DFT results

rVV10 gives HfSbSe$_{4}$ (space group C2/m, No. 12) (remark: without LO-TO splitting) a highest optical phonon frequency at Γ of 206 cm^-1.
MACE-MPA-0 (machine-learned potential) predicts that a neutral Ca vacancy ($\mathrm{V_{Ca}}$) in ordered Sr$_{0.5}$Ca$_{0.5}$Bi$_{3}$ (space group P4/mmm, No. 123) (32-site supercell, all Δμ = 0 relative to the elemental phases) has an E$_{form}$ of 1.93 eV.
HSEsol+SOC predicts that the La$_{2}$Ni$_{2}$Ga(100) surface (space group Cmmm, No. 65) (9.8 Å thick film) has a work function φ of 2.98 eV.
DFT (r2SCAN) predicts that a Te-on-I substitution ($\mathrm{Te_{I}}$) in La$_{5}$Sn$_{3}$I (space group P6$_{3}$/mcm, No. 193) (sublattice concentration 1/4) has a substitution energy E$_{sub}$ of -0.51 eV.
DFT-PBEsol gives Zr4Mn (space group I4/m) an elastic constant C$_{33}$ of 207.6 GPa, an elastic constant C$_{44}$ of 19.53 GPa, a Poisson's ratio (Voigt–Reuss–Hill average) of 0.364, a polycrystalline longitudinal sound velocity of 4.593 km s⁻¹, a S-wave velocity of the polycrystalline material of 2.122 km s⁻¹ and a Θ$_{D}$ (elastic) of 264.2 K.
hybrid DFT (HSE06) gives Ge$_{3}$C (space group R$\bar{3}$m, No. 166) (remark: doubtful: it includes the strain energy of another functional's geometry) a formation enthalpy of 0.61 eV/atom.
DFT (r2SCAN) predicts that a neutral Y vacancy ($\mathrm{V_{Y}}$) (site 1 of 2) in Y$_{3}$Cu$_{4}$Si$_{2}$ (space group C2/m, No. 12) (27-atom simulation cell) has an electronic density of states near the Fermi level (within about 0.4 eV) of 0.445 states/eV per atom.
OFR2 gives B31 nickel monosilicide an atomic volume of 11.9 Å^3/atom. Experimentally, it has a volume of 12.10 Å³/atom (diffraction).
rVV10 gives a sheet of VSe2 (space group P-6m2) (4 layers) a cleaving energy of 0.46 J/m^2.
hybrid DFT (HSE06) gives the (110) surface of Nb8In (space group I4/mmm) (6.9 Å film) a work function φ of 4.53 eV.
DFT-PBEsol gives monoclinic Ba$_{2}$BiSbO$_{6}$ a formation enthalpy of -2.11 eV/atom.
DFT (r2SCAN) predicts that an As-on-Sn substitution ($\mathrm{As_{Sn}}$) (site 2 of 4) in La$_{3}$Ru$_{2}$Sn$_{7}$ (space group P2/m, No. 10) (sublattice concentration 1/14) has an electronic density of states near the Fermi level (within about 0.4 eV) of 0.587 states/eV per atom.
hybrid DFT (HSE06) predicts that the barium trisulfide(100) surface (space group Aea2, No. 41) (10.3 Å thick film) has a calculated smallest valence-to-conduction band gap at the same k-point of 2.177 eV. Experiment gives BaS3 (P-421m) an optical gap of 2.6 eV (give or take 0.1, at room temperature, from a Tauc plot of transmittance, on a polycrystalline film).
DFT-PBEsol predicts that a neutral Ge-on-Ga antisite (site 3 of 3) in Sr2Zn3Ga4Ge (space group P-4m2) (30-atom cell) has an electronic density of states near the Fermi level (within about 0.4 eV) of 0.316 states/eV per atom.
DFT-PBEsol gives the Ba$_{2}$IrO$_{3}$(100) surface (space group Immm, No. 71) (7.7 Å thick film) a surface energy per unit area of 1.20 J/m^2.
r2SCAN+D4 gives a two-dimensional crystal of AsP (space group P2$_{1}$/m, No. 11) (number of layers: 2) an electron affinity χ of 4.27 eV.